Calculated properties

Q: What does HSE06 give for Nb on Mo's site in HfMo2O8 [P-31c]?
A: The trap level Et − Ev (2+/1+) is 1.45 eV, the trap depth Ec − Et (2+/1+) is 3.21 eV, the trap level Et − Ev (1+/1−) is 1.69 eV and the trap depth Ec − Et (1+/1−) is 2.98 eV.

Task: estimate the r²SCAN+rVV10 with HSE06 band edges result for P on S's site in SiS2 [P21/c] (site 4e at 0.25 0.14 0.49, in the growth that favours it most).
Answer: defect formation energy at the valence band maximum (q = +3) 0.65 eV, defect formation energy at the valence band maximum (q = +2) 0.68 eV, defect formation energy at the valence band maximum (q = +1) 0.19 eV, defect formation energy at the valence band maximum (q = 0) 1.28 eV and defect formation energy at the valence band maximum (q = -1) 3.52 eV

Q: What does r²SCAN give for the As-O pair (As(Ga)–O(As)) in ZB GaAs?
A: The Eb (As(Ga)[0] + O(As)[1+] ⇌ (As(Ga)-O(As))[1+], positive = bound) is 1.96 eV.

Task: estimate the r²SCAN+rVV10 result for a neutral Mn vacancy in monoclinic MnSb2S4 [C2/m] (site 2a at 0 0 0, Mn-rich).
Answer: formation energy of the unrelaxed defect 3.10 eV and change in net magnetic moment 5 Bohr magnetons

Task: estimate the HSE06 result for a F-on-S substitution (F(S)) in rock-salt CdS.
Answer: trap level Et − Ev (1+/0) 1.24 eV and trap depth Ec − Et (1+/0) 0.00 eV
Experimentally, CdS (P63mc) has a defect level below the conduction band of 0.0351 eV (for F, donor, S site) and a defect level below the conduction band of 35 meV (for F, donor, S site).

Q: What does r²SCAN+rVV10 give for Sn4As3 [R-3m]?
A: The volume per atom is 24.9 Å³ per atom.
In the lab, it shows a volume of 24.76 Å³/atom (diffraction).

Task: estimate the r²SCAN result for a neutral Sn-site vacancy (V(Sn)) in half-Heusler TiNiSn (Sn-rich).
Answer: formation energy of the unrelaxed defect 5.12 eV and change in net magnetic moment 0.0 Bohr magnetons

Q: What does HSE06 give for B on Si's site next to Ti on Si's site in beta-Si3N4 [P63/m]?
A: The Eb (p-type limit, EF = Ev, positive = bound) is 0.20 eV, the Eb (EF = Ev + Eg/2, positive = bound) is 0.22 eV, the Eb (n-type limit, EF = Ec, positive = bound) is -0.65 eV and the Eb (neutral defects, positive = bound) is 0.20 eV.

Task: estimate the r²SCAN result for the (100) La3GaOS5 surface [Pnma] (terminated by S over Ga, from the bulk band edges).
Answer: electron affinity (EA) 4.67 eV

Q: What does r²SCAN give for the (211) surface of Sc4Ir7Si6 [Im-3m] (ending in half a plane of Sc over Si)?
A: The outward relaxation of surface Sc atoms relative to the slab center is -0.25 Å.

Task: estimate the HSE06 result for the (130) SrCaMgSbP surface [Cmc21] (terminated by Ca over Mg, from the bulk band edges).
Answer: electron affinity (EA) 2.02 eV

Q: What does r²SCAN give for the (001) surface of PbPt2O4 [P-1] (ending in half a plane of Pt over Pb)?
A: The directionally averaged tensile surface stress is 0.6 N/m.

Q: What does r²SCAN give for the (11-20) La3MnFeS7 surface [P63] (terminated by La over LaS2)?
A: The energy of occupied surface states above the valence band maximum is 0.18 eV, the onset of empty surface states below the bulk CB edge is 0.45 eV and the directionally averaged tensile surface stress is 0.3 N/m.

Task: estimate the r²SCAN result for a statistically disordered mixed crystal of Zn0.743Pb0.257Se [F-43m] (remark: The cell didn't keep the structure that is given, since its atoms moved up to 1.6 Å from their sites and it was strained by 9%, so its values are those of a distorted form).
Answer: volume per atom 25.6 Å³ per atom

Task: estimate the r²SCAN with HSE06 band edges result for the F self-interstitial (F(i)) in cotunnite-type CaF2.
Answer: unpaired-electron count n_unp at a net charge of +1 0.00, unpaired-electron count n_unp at a net charge of 0 1 and unpaired-electron count n_unp at a net charge of -1 0.00

Q: What does HSE06 give for the (101) FePdTeO6 surface [P42nm] (terminated by O over Pd, from the bulk band edges)?
A: The ionization potential is 6.51 eV.